At the HSE06 level, Rb₂LuGaBr₃Cl₃ (P1) shows a volume per atom of 34.9 Å³ per atom.

According to PBEsol, CaMg₃Rh₄N₄ (I4/mmm) has a density of states N(E) averaged over approximately EF ± 0.4 eV of 0.487 states/eV per atom, a shear modulus (VRH average) of 67.45 GPa, a VRH Young's modulus of 174.6 GPa, a frequency of the highest optical mode at Γ in the computed cell of 799.0 cm^-1, a mixing enthalpy with respect to P4/mmm CaRhN and P4/mmm MgRhN of 39.62 meV per atom and an isotropic Poisson ratio (VRH) of 0.295.

At the PBEsol level, Li₃AgIn₂Cl₆ (C2) shows a heat of formation of -1.25 eV/atom.

At the LDA level, GaAl₂P₃ (Imm2) (under 4 GPa) shows a calculated minimum direct band gap of 1.688 eV.

At the SevenNet-l3i5+D3(BJ) (machine-learned potential) level, Rb₂AgNbO₄ (I4̄2m) (remark: without LO-TO splitting) shows a highest optical phonon frequency at Γ of 776 cm^-1.

According to r²SCAN, LaYMo2N6 (Pm) (-2.4% uniaxial strain along [001]) (remark: without LO-TO splitting) has a highest optical phonon frequency at Γ of 947 cm^-1.

At the r²SCAN level, TaPd₂Al (P4/mmm) (-1% equibiaxial strain in (001)) (remark: without LO-TO splitting) shows a highest optical phonon frequency at Γ of 306 cm^-1.

According to PBEsol, YCuOTe (P4/nmm) has a static dielectric constant of 18.8.

At the r²SCAN level, BaAgAl (P4/nmm) (using the BaAgSn cell parameters) shows a (ρλ)_c of 41.01 10⁻¹⁶ Ω m².

At the HSE06 level, Sr₂CdSb₂ (Cmc2₁) shows a heat of formation of -0.98 eV/atom.

According to SevenNet-l3i5 (machine-learned potential), Ba₂Sc₂Si₂O (I4/mmm) has a shear modulus (VRH average) of 20.59 GPa, a VRH Young's modulus of 51.43 GPa, a single-crystal elastic constant C11 of 77.92 GPa, a single-crystal elastic constant C12 of 49.83 GPa, a single-crystal elastic constant C13 of 20.34 GPa and a single-crystal elastic constant C33 of 29.03 GPa.

At the HSE06 level, Li₂Al (Cmcm) (remark: without LO-TO splitting) shows a highest optical phonon frequency at Γ of 403 cm^-1.

According to LDA, InAl3P3Sb (Pmm2) (-3% biaxial strain in the (001) plane) has a frequency of the lowest Γ-point optical mode (negative values denote imaginary frequencies) of 58.00 cm^-1.

At the BEEF-vdW level, Cs₃RbNi₂O₄ (Amm2) shows a maximum site-projected spin moment of 1.202 μB and a mixing enthalpy with respect to I4/mmm Cs₂NiO₂ and I4/mmm Rb₂NiO₂ of 5.863 meV per atom.

At the HSE06 level, L12 Pt3Ni (Pm-3m) (+2.25% shear strain between [110] and [001]) (remark: without LO-TO splitting) shows a highest optical phonon frequency at Γ of 217 cm^-1.

At the PBEsol level, PtRh₂ (Cmcm) shows an electron-phonon resistivity at 300 K of 13.8 uOhm cm.

According to HSE06, BaSr₂Cu (P4mm) (remark: doubtful) has an average Fermi velocity of 2.716 10⁵ m/s.

At the r²SCAN level, Sc₂VAlN (P4/mmm) shows a volume per atom of 15.5 Å³ per atom.

At the WC level, LaBi₂O₄Br (P4/mmm) (uniaxial strain ε = -1.6% along [100]) shows an E_strained − E_unstrained of 1.716 meV per atom and a uniaxial stress σ (positive in tension) of -1.861 GPa.

According to HSE06, anticotunnite Li₂O has a calculated electronic band gap of 7.51 eV. Experimentally, Li2O (Fm-3m) has a band gap of 8.0 eV (single crystal).

At the AM05 level, In₂AlN₃ (I4̄m2) (+0.75% equibiaxial strain in (001)) shows a calculated electronic band gap of 0.52 eV.

According to HSEsol, SiGe₅P₆ (Cm) (remark: doubtful) has a calculated electronic band gap of 0.28 eV.

At the SevenNet-0 (machine-learned potential) level, YZn₂Al₂ (I4/mmm) shows a compression modulus of 81 GPa.

At the r²SCAN level, MgZnSeTe (I2₁2₁2₁) (under 8 GPa) shows a volume per atom of 24.4 Å³ per atom.

At the HSE06 level, La₂YFe₂RuSi₆ (C2/m) shows a heat of formation of -0.47 eV/atom.

At the LDA level, Ba₂ScO₃Cl (P4/nmm) (remark: doubtful: it includes the strain energy of another functional's geometry) shows a heat of formation of -3.38 eV/atom.

At the PBEsol level, Hg₄SSe₂Te (R3m) shows a single-crystal elastic constant C44 of 12.12 GPa, an isotropic Poisson ratio (VRH) of 0.371, a polycrystalline longitudinal sound velocity of 2.934 km/s, a transverse elastic wave velocity in the polycrystal of 1.327 km/s and a Debye temperature (elastic) of 144.5 K.

At the r²SCAN level, ordered PbSe₀.₅Te₀.₅ (R3̄m) (-3% equibiaxial strain in (0001)) shows a calculated electronic band gap of 0.33 eV. In experiments on unstrained PbSe0.5Te0.5 (alloy, Fm-3m), the band gap is 0.3 eV (300 K, optical gap).

At the WC level, NaAlSe2 (I4/mcm) shows a volume per atom of 22.7 Å³ per atom. In the lab, NaAlSe2 (C2/c) shows a volume of 24.88 Å³/atom (diffraction).

At the HSE06 level, Pt₃CuAl₂ (P3m1) (+3.6% equibiaxial strain in (0001)) shows a volume per atom of 15.3 Å³ per atom.

At the r²SCAN level, CsLiGeF₆ (P312) (-1.5% equibiaxial strain in (0001)) shows a frequency of the lowest Γ-point optical mode (negative values denote imaginary frequencies) of 51.17 cm^-1.

At the PBEsol level, PtPd₂Cu (P4/mmm) shows an electron-phonon resistivity at 300 K of 6.0 uOhm cm.